TiPtGe (P63mc) by SOGGA -> V/N 15.6 Å^3/atom
LuTaS4 (C2/c, #15), +0.5% strain applied along the [001] axis by PET-MAD-S 1.6 (machine-learned potential) -> V/N 21.0 Å^3/atom
Cs2NaInH6 (Fm-3m, #225), at 1.5 GPa by PBEsol+D3(BJ)-ATM -> V/N 15.1 Å^3/atom
MgCu5 (P-62m, #189) by hybrid DFT (HSE06) -> V/N 13.0 Å^3/atom
Pb2CdSeTe2 (Imm2, #44) by hybrid DFT (HSE06) -> V/N 30.6 Å^3/atom
Ag2In2TeSe3 (C2, #5) by hybrid DFT (HSE06) -> V/N 29.7 Å^3/atom
8H-SiC (P63mc), +1.5% uniaxial strain along [1-100] by r2SCAN+D3(BJ)-ATM -> V/N 10.4 Å^3/atom [measured: unstrained SiC (8-layer polytype, P63mc): volume 10.34 Å³/atom (diffraction)]
V2W3C2N3 (P-6m2, #187) by hybrid DFT (HSE06) -> V/N 9.6 Å^3/atom
Nb3Mo3NiAl (Pmm2, #25) by PET-OMat-S (machine-learned potential) -> V/N 16.0 Å^3/atom
CeSnO4 (P4/mmm), -4.5% biaxial strain in the (001) plane by DFT (r2SCAN) -> V/N 11.4 Å^3/atom
Li5NCl2 (Immm, #71) by DFT-PBEsol -> V/N 15.1 Å^3/atom
KNa2POS3 (Cm, #8) by MACE-MPA-0 (machine-learned potential) -> V/N 23.0 Å^3/atom
CaPt3B (P4mm, #99) by SevenNet-l3i5 (machine-learned potential) -> V/N 16.1 Å^3/atom
Cr3N2 (R-3m, #166) by r2SCAN+rVV10 -> V/N 8.7 Å^3/atom
YPt5Al2 (I4/mmm, #139) by PET-OMat-S (machine-learned potential) -> V/N 16.1 Å^3/atom
TiVRuC (P-3m1, #164) by r2SCAN+SOC -> V/N 11.9 Å^3/atom